Simulation summary

With our DFT code (r2SCAN), we obtain for 600 °C-grown Ge with 10^20.12/cm³ B doping (remark: in holes, at the solubility limit) a log₁₀(doping limit/cm⁻³) of 18.20. Calculations on HfO2: the (−111) surface of monoclinic HfO2 with 1 C, 1 O and 2 H added, structure 5c2868 with our DFT code (PBEsol) yield a total energy change from the initial state of -1.37 eV. With r2SCAN+rVV10 (on a learned potential's structures, which DFT didn't relax again where its forces were small, with any size correction from that potential's own relaxations), we obtain for K2Li4O3 in I4/mmm (ion: Li, by: vacancy, directions: 1) a Li migration energy Em (vacancy mechanism) of 0.30 eV. With HSE06 hybrid DFT, we obtain for BaCu2SeS in I4mm a calculated Eg^dir of 1.32 eV. With golden rule on k·p from HSE with spin-orbit coupling, exact exchange interpolated by composition, we obtain for GaInSb2 under −1.7% strain a radiative coefficient B of 1.47 10⁻¹⁰ cm³/s. Calculations on ZrS2Cl2 in P-1 with HSE06+D3 yield a magnetic moment per atom of 0.00 μ_B/atom. With r2SCAN meta-GGA, we obtain for ThCoSn in Pnma a calculated band gap Eg of 0.00 eV. With r2SCAN meta-GGA, we obtain for a (10-11)-oriented surface of Hg3Zn in P63/m a surface energy of 0.27 J m⁻². With r2SCAN+rVV10, we obtain for Pb2TeSe in R-3m a ρ_calc of 8.20 g/cm^3, an energy above the convex hull of competing phases of 8 meV atom⁻¹ and a crystal binding energy relative to isolated atoms of 3.42 eV atom⁻¹. Calculations on AcGaGe in I41md with DFT (PBEsol) yield a cell volume per atom of 24.8 Å^3/atom. Calculations on Si: the Si(001) surface with 1 C, 1 O and 2 H added, and 1 Si removed, structure 167d2a with our DFT code (PBEsol) yield a total energy change from the initial state of -3.83 eV. Calculations on lithium aluminum ditelluride (LiAlTe2) in I-42d with HSE06 hybrid DFT yield a calculated Eg^dir of 3.13 eV. With r2SCAN meta-GGA, we obtain for Mg2Ni6B in Fm-3m a cell volume per atom of 11.2 Å^3/atom. Calculations on CuZn2AlS4 in Pnma with B3LYP yield a magnetic moment per atom of 0.00 μ_B/atom. Calculations on cubic Cu2Se in Fm-3m with r2SCAN meta-GGA yield a ΔHf of -0.03 eV atom⁻¹. Experiment gives it a formation enthalpy of -0.19 eV/atom (α cubic). Calculations on Rb2SnTeO6 in P-1 with HSE06 hybrid DFT yield a calculated Eg^dir of 3.95 eV. With HSE06 hybrid DFT, we obtain for SiPoO4 in I41/amd a calculated Eg^dir of 5.80 eV. Calculations on C-doped GaAs–5% GaP (doping level 10^16 cm⁻³) annealed at 500 °C after growth at 800 °C in 10^−2 bar of hydrogen at anion share 0.2 with our DFT code (r2SCAN) (remark: an upper limit) yield a log₁₀(compensating charge density/cm⁻³) of 12. Calculations on BaAs4O6Te in P6/mmm with optB86b-vdW yield a magnetic moment per atom of 0.00 μ_B/atom. With r2SCAN meta-GGA, we obtain for NiPtAs in P4/nmm a cell volume per atom of 14.2 Å^3/atom. Calculations on the −1%-strained HO–Si(NH)–O–Si–CN dimer surface with DFT (PBE) yield an E_strain + E_steric of 0.72 eV per dimer and an IE of 6.16 eV. With DFT (PBE), we obtain for Ba2CuO2I in C2/m a cell volume per atom of 31.3 Å^3/atom. In experiments on Ba2CuO2I (P21/m), the volume is 28.10 Å³/atom (diffraction). Calculations on Ca3Cu2Si2 in Immm with r2SCAN meta-GGA yield a cell volume per atom of 22.4 Å^3/atom. With r2SCAN meta-GGA, we obtain for CdTa(BF4)F6 in P21/c a magnetic moment per atom of 0.00 μ_B/atom. Calculations on the ZrOs (B2) structure at a richness in osmium of 0.25 with DFT (PBE) yield an averaged surface energy of 1.72 J m⁻² and an average work function of 3.20 eV. Calculations on HfGeAs in P4/nmm with r2SCAN meta-GGA yield a ρ_calc of 9.78 g/cm^3, an energy above the convex hull of competing phases of 54 meV atom⁻¹, a crystal binding energy relative to isolated atoms of 5.08 eV atom⁻¹ and an electronic DOS g(EF) of 0.31 per eV per atom. With r2SCAN meta-GGA, we obtain for Ca2(PO4)I in Pbcm a ΔHf of -2.87 eV atom⁻¹. With r2SCAN meta-GGA, we obtain for a (310)-oriented surface of A15 Mo3Ge in Pm-3n a surface energy of 2.69 J m⁻². Calculations on Be2Ga5AlI12 in P21 with r2SCAN+rVV10 yield a magnetic moment per atom of 0.00 μ_B/atom. Calculations on the H interstitial (H(i)) in Mo3Ge4Si2 in Pnma with r2SCAN meta-GGA yield a H binding energy (one added atom) of -0.88 eV, an effective volume of one added hydrogen atom of 3.1 Å³ and a change in the cell's net magnetic moment due to a single hydrogen interstitial of 0.00 μ_B. With VASP (PBE+U), we obtain for the Ag(100)/NiO/NiO/NiO stack under 0.5% compressive strain a work function W of 3.52 eV, an ordering energy (ΔE_ord) of 61.4 meV and a separation work of 0.456 J m⁻². With r2SCAN meta-GGA, we obtain for ThTcRuP2 in P4/nmm a cell volume per atom of 16.8 Å^3/atom.